DFT results

DD-RSH-CAM run on Ge4SSe3 in #7, neutral germanium-site vacancy (VGe) (site 2 of 4), cell size N_atoms = 32 finished: calculated widest band gap in the vicinity of the Fermi level = 0.839 eV, calculated HOMO-LUMO energy gap ΔEHL = 0.558 eV [expt.: GeS0.25Se0.75 (alloy, Pnma): band gap 1.27 eV (nanostructure, diffuse reflectance)]
hybrid DFT (HSE06) run on LiBaOH in #129, substitutional zinc impurity at the lithium site (ZnLi), substituted fraction x = 1/8 finished: calculated widest band gap in the vicinity of the Fermi level = 2.646 eV, calculated HOMO-LUMO energy gap ΔEHL = 0.041 eV, total spin moment per cell = 0.999 μB, maximum local spin moment = 0.227 μB
TM run on In2GaAl3P6 in #5, substitutional silicon impurity at the indium site (SiIn) (site 1 of 2), substituted fraction x = 1/6 finished: calculated widest band gap in the vicinity of the Fermi level = 1.399 eV, calculated HOMO-LUMO energy gap ΔEHL = 0.000 eV
hybrid DFT (HSE06) run on SrGeP2O8 in C2/c, neutral H interstitial, 48-atom cell finished: calculated widest band gap in the vicinity of the Fermi level = 3.140 eV, calculated HOMO-LUMO energy gap ΔEHL = 1.886 eV, total spin moment per cell = 1 μB, maximum local spin moment = 0.251 μB
B3LYP run on TlCuHfSe3 in Cmcm, Cd substituting for Tl, 25% Cd finished: calculated widest band gap in the vicinity of the Fermi level = 0.452 eV, calculated HOMO-LUMO energy gap ΔEHL = 0.000 eV
hybrid DFT (HSE06) run on Ga5Al3N8 in #160 finished: calculated widest band gap in the vicinity of the Fermi level = 3.469 eV, calculated HOMO-LUMO energy gap ΔEHL = 3.469 eV
sX-LDA run on C40 CrSi2, substitutional tellurium impurity at the chromium site (TeCr), substituted fraction x = 1/9 finished: calculated widest band gap in the vicinity of the Fermi level = 0.327 eV, calculated HOMO-LUMO energy gap ΔEHL = 0.327 eV [expt.: undoped CrSi2 (hexagonal C40, P6222): band gap 0.4 eV (quoted from earlier experiments)]
hybrid DFT (HSE06) run on CsAuI4O12 in #5, substitutional nitrogen impurity at the oxygen site (NO) (site 3 of 6), 4.17% N substitution finished: calculated widest band gap in the vicinity of the Fermi level = 2.991 eV, calculated HOMO-LUMO energy gap ΔEHL = 2.991 eV, total spin moment per cell = 1 μB, maximum local spin moment = 0.738 μB [expt.: undoped CsAuI4O12 (C2): band gap 2.6 eV]
hybrid DFT (HSE06) run on BaPbTi2O6 in #38 finished: calculated widest band gap in the vicinity of the Fermi level = 2.982 eV, calculated HOMO-LUMO energy gap ΔEHL = 2.982 eV
HLE16 run on moganite (SiO2) finished: calculated widest band gap in the vicinity of the Fermi level = 7.455 eV, calculated HOMO-LUMO energy gap ΔEHL = 7.455 eV [expt.: SiO2 (amorphous, fused silica): band gap 9.0 eV (298 K)]
DFT (r2SCAN) run on SrCaZnP2 in #36, substitutional lutetium impurity at the strontium site (LuSr), substituted fraction x = 1/6 finished: calculated widest band gap in the vicinity of the Fermi level = 1.087 eV, calculated HOMO-LUMO energy gap ΔEHL = 0.000 eV
DFT (r2SCAN) run on phenacite-type Ge3N4, substitutional silver impurity at the germanium site (AgGe), 5.56% Ag substitution finished: calculated widest band gap in the vicinity of the Fermi level = 1.335 eV, calculated HOMO-LUMO energy gap ΔEHL = 0.211 eV
hybrid DFT (HSE06) run on RbMnI3 in P63/mmc, Co substituting for Mn, 1 in 6 (remark: doubtful) finished: calculated widest band gap in the vicinity of the Fermi level = 2.890 eV
DD-r2SCANH run on chalcopyrite CdGeP2 in I-42d finished: calculated widest band gap in the vicinity of the Fermi level = 1.608 eV, calculated HOMO-LUMO energy gap ΔEHL = 1.608 eV [expt.: band gap 1.8 eV (0 K)]
hybrid DFT (HSE06) run on MnBi2Te4 in P-1 (remark: not the ground state) finished: calculated widest band gap in the vicinity of the Fermi level = 1.086 eV, calculated HOMO-LUMO energy gap ΔEHL = 1.086 eV, maximum local spin moment = 4.646 μB [expt.: MnBi2Te4 (R-3m): band gap 0.17 eV (single crystal, 30 K, infrared interband onset), ordered moment 4.04 μB (for Mn, 10 K, neutron powder diffraction)]
HSEsol run on B3Si in Imma finished: calculated widest band gap in the vicinity of the Fermi level = 2.110 eV, calculated HOMO-LUMO energy gap ΔEHL = 2.110 eV [expt.: band gap 2.0 eV (diffuse reflectance)]